DFT-r2SCAN predicts that monoclinic La8RuRh2Ir (space group P2/m, monoclinic) has a volume of 32.9 Å³ per atom.

r2SCAN+U gives monoclinic BaCuPuO5 (space group C2/c, monoclinic) a volume of 15.4 Å³ per atom.

DFT-r2SCAN predicts that Pt2Mo-type VNi2 (space group Immm) has a volume of 11.1 Å³ per atom. When VNi2 (Immm) is measured, the volume is 11.57 Å³/atom (diffraction).

r2SCAN+U gives CaPuO2I (space group P21/m) a volume of 23.3 Å³ per atom.

DFT-r2SCAN predicts that hexagonal Ca3In (space group P63/mmc, hexagonal) has a volume of 32.9 Å³ per atom.

DFT-r2SCAN predicts that perovskite-type ErRh3B has a volume of 14.3 Å³ per atom. In the lab, it shows a volume of 14.34 Å³/atom (diffraction).

DFT-r2SCAN gives monoclinic Ba6NiAg3 (space group P21/c, monoclinic) a volume of 41.9 Å³ per atom.

DFT-r2SCAN predicts that tetragonal La2MgNi2 (space group P4/mbm, tetragonal) has a volume of 22.6 Å³ per atom.

DFT-r2SCAN predicts that monoclinic K3Y2BiO6 (space group C2/m, monoclinic) has a volume of 16.4 Å³ per atom.

DFT-r2SCAN predicts that ε-vanadium oxyphosphate (space group Cc, monoclinic) has a volume of 11.7 Å³ per atom. Experimentally, VO(PO4) (Pnma) has a volume of 11.87 Å³/atom (diffraction).

DFT-r2SCAN predicts that cubic VWCr2 (space group F-43m, cubic) has a volume of 13.4 Å³ per atom.

DFT-r2SCAN predicts that orthorhombic NdPmAl2O6 (space group Imm2, orthorhombic) has a volume of 10.6 Å³ per atom.

DFT-r2SCAN predicts that orthorhombic SrAu10Zn2 (space group Fmmm, orthorhombic) has a volume of 18.8 Å³ per atom.

DFT-r2SCAN predicts that orthorhombic Ca2Au2Zn (space group Immm, orthorhombic) has a volume of 22.9 Å³ per atom.

DFT-r2SCAN predicts that orthorhombic YScNi10 (space group Pmmm, orthorhombic) has a volume of 12.9 Å³ per atom.

DFT-r2SCAN predicts that monoclinic SrCa2(TeO3)3 (space group P21, monoclinic) has a volume of 17.7 Å³ per atom.